DFT (PBE) gives ordered K$_{0.5}$Na$_{0.5}$Cl [R-3m] (remark: without LO-TO splitting) a highest optical phonon frequency at Γ of 178 cm⁻¹.
PBE+D3(BJ) predicts that gold monobromide [P4$_{2}$/ncm] (uniaxial strain ε = -1% along [100]) (remark: without LO-TO splitting) has a highest optical phonon frequency at Γ of 240 cm⁻¹.
PET-OMat-S (machine-learned potential) predicts that CrSe$_{2}$O$_{6}$ [P2$_{1}$/c] (remark: without LO-TO splitting) has a highest optical phonon frequency at Γ of 964 cm⁻¹.
DFT (PBE) predicts that Al$_{4}$AsPSb$_{2}$ [Pm] (at 1.5 gigapascals) (remark: without LO-TO splitting) has a highest optical phonon frequency at Γ of 405 cm⁻¹.
PET-OMat-S (machine-learned potential) predicts that Ga$_{2}$SbCl [R-3m] (remark: without LO-TO splitting) has a highest optical phonon frequency at Γ of 141 cm⁻¹.
DFT (PBEsol) predicts that HfSnO4 [Cmmm] (remark: without LO-TO splitting) has a highest optical phonon frequency at Γ of 762 cm⁻¹.
SevenNet-l3i5 (machine-learned potential) predicts that Pd$_{6}$TlBBi [P-6] (remark: without LO-TO splitting) has a highest optical phonon frequency at Γ of 399 cm⁻¹.
DFT (PBE) gives ordered Ta$_{0.5}$Nb$_{0.5}$Ru [P4/mmm] (-1.2% biaxial strain parallel to (001)) (remark: without LO-TO splitting) a highest optical phonon frequency at Γ of 198 cm⁻¹.
SevenNet-l3i5 (machine-learned potential) predicts that ordered CdSe$_{0.5}$Te$_{0.5}$ [P3m1] (under biaxial strain of +2.25% in the (0001) plane, other dimensions fixed) (remark: without LO-TO splitting) has a highest optical phonon frequency at Γ of 155 cm⁻¹.
PET-OMat-S (machine-learned potential) gives Ni$_{5}$Hg$_{4}$Ga [P4/m] (remark: without LO-TO splitting) a highest optical phonon frequency at Γ of 224 cm⁻¹.
DFT (PBE) predicts that InSn [Cmme] (remark: without LO-TO splitting) has a highest optical phonon frequency at Γ of 83 cm⁻¹.
In experiments on unstrained CoSi (P213), the highest zone-centre phonon is 420 cm⁻¹ (single crystal, infrared reflectivity). MACE-MPA-0+D3(BJ) (machine-learned potential) predicts that B20 cobalt monosilicide (+4.5% shear, axes [001] and [110]) (remark: without LO-TO splitting) has a highest optical phonon frequency at Γ of 453 cm⁻¹.